{"compound": "ordered InGa0.5Al0.5O3", "space_group": "#187", "method": "SevenNet-l3i5+D3(BJ) (machine-learned potential)", "formation energy [eV per atom]": -2.07}
{"compound": "ordered BiSbSe0.5Te2.5", "space_group": "#8", "method": "PBE+D3", "remark": "doubtful: the gap is so narrow that the bands may be crossed or inverted", "theoretical band gap [eV]": 0.14}
{"compound": "MgAg2", "space_group": "C2/c", "method": "optB88-vdW", "density of states within about 0.2 eV of the Fermi level [states/eV per atom]": 0.265, "energy relative to the C2/m structure [meV/atom]": -45.55}
{"compound": "Fe2MnSi", "space_group": "#225", "system": "uniaxially strained by +2% along [111], zero transverse strain", "method": "GGA-PBE", "theoretical band gap [eV]": 0.00}
{"compound": "In2GaAlSb4", "space_group": "R3m", "method": "PET-OMat-S (machine-learned potential)", "shear modulus (Hill average) [GPa]": 20.96, "Young's modulus (Hill average) [GPa]": 53.86, "elastic constant C11 [GPa]": 74.10, "elastic constant C12 [GPa]": 28.44, "elastic constant C13 [GPa]": 22.90, "elastic constant C33 [GPa]": 78.74}
{"compound": "hcp Pd", "space_group": "P63/mmc", "system": "-1% biaxial strain in the (10-10) plane", "method": "GFN1-xTB (tight binding)", "remark": "without LO-TO splitting", "highest zone-center phonon [cm⁻¹]": 185}
{"compound": "Ti2ZrBa3O9", "space_group": "#123", "system": "-1.2% biaxial strain parallel to (001)", "method": "PBEsol0", "theoretical band gap [eV]": 4.01}
{"compound": "alpha-quartz silicon(IV) oxide", "system": "-0.5% biaxial strain parallel to (0001)", "method": "r²SCAN", "electron effective mass [electron masses]": 0.49, "measured": "SiO2 (amorphous): electron mass 0.5 m_e (film, tunnelling effective mass, thermally grown thin oxide, Fowler-Nordheim tunnelling)"}
{"compound": "rutile copper difluoride", "space_group": "#136", "system": "+1.2% biaxial strain parallel to (001)", "method": "MACE-MPA-0 (machine-learned potential)", "energy relative to the unstrained cell [meV/atom]": 0.363, "mean in-plane stress, positive in tension [GPa]": 0.313}
{"compound": "SnMg2Se3", "space_group": "#71", "method": "r²SCAN", "bulk modulus [GPa]": 60}
{"compound": "Lu3GaO6", "space_group": "#8", "method": "r²SCAN", "theoretical band gap [eV]": 3.54}
{"compound": "GeSiCSn", "space_group": "#160", "system": "-3% biaxial strain parallel to (0001)", "method": "GGA-PBE", "lattice constant a [Å]": 3.657, "lattice constant c [Å]": 18.78, "density [g/cm³]": 5.300, "mean distance to the nearest neighbour [Å]": 2.089, "shortest distance from Si to its first shell of neighbours [Å]": 1.898, "longest distance from Si to its first shell of neighbours [Å]": 1.898}
{"compound": "AlBP2", "space_group": "P-3m1", "method": "r²SCAN+rVV10", "density of states within about 0.2 eV of the Fermi level [states/eV per atom]": 0.256}
{"compound": "NiCoFe2", "space_group": "#47", "system": "+2% biaxial strain parallel to (100)", "method": "GGA-PBEsol", "magnetic moment [μB per atom]": 1.81}
{"compound": "Pd3Pt4CoSi8", "space_group": "#6", "method": "GGA-PBEsol", "volume [Å³ per atom]": 14.3}
{"compound": "tungsten(IV) sulfide", "system": "ultrathin sheet, biaxial in-plane strain ε = -1%", "method": "GGA-PBEsol", "mean distance to the nearest neighbour [Å]": 2.394, "height between the outermost atoms [Å]": 3.160, "shortest distance from W to its first shell of neighbours [Å]": 2.394, "longest distance from W to its first shell of neighbours [Å]": 2.394}
{"compound": "hexagonal manganese monoantimonide", "system": "NSP calculation", "method": "GGA-PBE", "volume [Å³ per atom]": 17.6, "measured": "MnSb (P63/mmc): volume 21.42 Å³/atom (diffraction)"}
{"compound": "ordered Al1.5Ga0.5O3", "space_group": "#8", "system": "+4.5% biaxial strain in (010), no Poisson relaxation", "method": "PET-OMAD-S (machine-learned potential)", "lowest optical phonon at the zone centre (negative if imaginary) [cm⁻¹]": 143.9}
{"compound": "cubic rubidium cadmium trichloride", "system": "lattice parameters set to CsCdCl3 values", "method": "GGA-PBE", "theoretical smallest direct gap [eV]": 2.228}
{"compound": "RhTi", "space_group": "#221", "system": "lattice parameters set to FeRh values", "method": "SCAN", "density of states within about 0.2 eV of the Fermi level [states/eV per atom]": 1.232, "mean Fermi velocity [10⁵ m/s]": 3.887}
{"compound": "tin monoarsenide", "space_group": "#160", "system": "lattice parameters set to BiAs values", "method": "GGA-PBE", "density of states within about 0.2 eV of the Fermi level [states/eV per atom]": 0.449, "mean Fermi velocity [10⁵ m/s]": 10.53}
{"compound": "BiNbBaNaO6", "space_group": "#216", "system": "at 16 GPa", "method": "rSCAN", "density of states within about 0.2 eV of the Fermi level [states/eV per atom]": 0.151}
{"compound": "Mg7SeTe6", "space_group": "#166", "method": "GGA-PBE", "hole mass (harmonic mean over directions) [m_e]": 0.360}
{"compound": "NbWS2Te2", "space_group": "#187", "method": "r²SCAN", "remark": "doubtful: it includes the strain energy of another functional's geometry", "formation energy [eV per atom]": -0.54}